In2Ga3P5 (space group R3m), (11-20) surface, 7.9 Å film / rSCAN (remark: doubtful: it includes the strain energy of another functional's geometry) / surface energy γ: 0.73 J/m²
CdTe / r²SCAN+D3(BJ) / calculated bandgap: 1.25 eV [measured: band gap 1.44 eV (β, 300 K)]
Al2PAs (space group R3m), (11-20) surface, 4.0 Å film / PBE+D3(BJ) / calculated E_g (direct): 2.198 eV
ZrCrN₂ (space group P4/mmm), (110) surface, 8.8 Å thin film / DFT (PBE) / magnetic moment per atom: 0.73 Bohr magnetons per atom
HfZrO4 (space group P21/m), (010) surface, 5.4 Å film / HSE06@PBE / E_vac − E_VBM: 6.99 eV
W₂VSi₆ (space group Fmmm), (001) surface, 6.8 Å thin film / WC / vacuum work function: 4.44 eV
IrTiO₄ (space group Cmmm), neutral vacant O site (Va(O)) (next to 1 Ir and 2 Ti), supercell of 24 atoms / DFT (PBEsol) / mean radial shift ⟨Δr⟩ of the defect's first neighbours (negative if inward): -0.041 Å / displacement d_max of the most displaced host atom: 0.517 Å
BiAgS₂ (space group R3̄m), (112̄0) surface, 8.0 Å thin film / DFT (PBEsol) / calculated bandgap: 0.73 eV [measured: bulk BiAgS2 (alloy, Fm-3m): band gap 0.98 eV (295 K, UV-Vis-NIR absorption)]